epsilon-Ag3Sn (Pmmn): theory against experiment

### Thermal expansion at 300 K
| source | value | notes |
|---|---|---|
| lab | 21 10⁻⁶/K | 298 to 333 K |
| lab | 22.2 10⁻⁶/K | 289 to 509 K |
| r2SCAN, quasi-harmonic to first order | 23.9 10⁻⁶/K | calculated |
| PBEsol, quasi-harmonic to first order | 20.4 10⁻⁶/K | calculated |
| PBEsol | 24.4 10⁻⁶/K | calculated |
| r2SCAN | 24 10⁻⁶/K | calculated |

### Resistivity at 300 K
| source | value | notes |
|---|---|---|
| lab | 12.5 μΩ cm | Cu3Ti type (oP8) |
| PBEsol with spin–orbit coupling | 9 μΩ cm | calculated |
| r2SCAN | 9.63 μΩ cm | calculated |

### Young's modulus
| source | value | notes |
|---|---|---|
| lab | 75 GPa | nanoindentation |
| lab | 78.9 GPa | nanoindentation |
| lab | 99 GPa | 296 K |
| HSE06 | 73 GPa | calculated |
| r2SCAN | 72 GPa | calculated |
| PBEsol | 82 GPa | calculated |
| r2SCAN+rVV10 | 80 GPa | calculated |

### Volume
| source | value | notes |
|---|---|---|
| lab | 18.49 Å³/atom | diffraction |
| TM | 18.16 Å³/atom | calculated |
| MS-B86bl | 18.56 Å³/atom | calculated |
| HSE06 | 19.07 Å³/atom | calculated |
| PBE | 19.42 Å³/atom | calculated |
| SevenNet-l3i5 (machine-learned potential) | 19.54 Å³/atom | calculated |
| r2SCAN | 18.83 Å³/atom | calculated |
| SCAN+rVV10 | 18.33 Å³/atom | calculated |
| r2SCAN-L | 19.3 Å³/atom | calculated |
| PBEsol | 18.16 Å³/atom | calculated |
| rSCAN | 18.73 Å³/atom | calculated |
| LDA | 17.56 Å³/atom | calculated |
| optB88-vdW | 19.57 Å³/atom | calculated |
| r2SCAN+SOC | 18.8 Å³/atom | calculated |
| HISS | 18.97 Å³/atom | calculated |

### Band gap
| source | value | notes |
|---|---|---|
| lab | 0 eV | a metal, no gap |
| MS-B86bl | 0.00 eV | calculated |
| r2SCAN-L | 0.00 eV | calculated |
| HSE06 | 0.00 eV | calculated |
| r2SCAN | 0.00 eV | calculated |
| AM05 | 0.00 eV | calculated |
| PBE | 0.00 eV | calculated |
| BLYP | 0.00 eV | calculated |
| MS2 | 0.00 eV | calculated |
| optB88-vdW | 0.00 eV | calculated |
| LDA | 0.00 eV | calculated |
| BEEF-vdW | 0.00 eV | calculated |
| PBEsol | 0.00 eV | calculated |
| rMS-RPBEl | 0.00 eV | calculated |
| rSCAN | 0.00 eV | calculated |

### Melting point
| source | value | notes |
|---|---|---|
| lab | 480 °C, or 753 K | ε, incongruent |
| PET-MAD, by thermodynamic integration, by a universal potential | 643 K | calculated |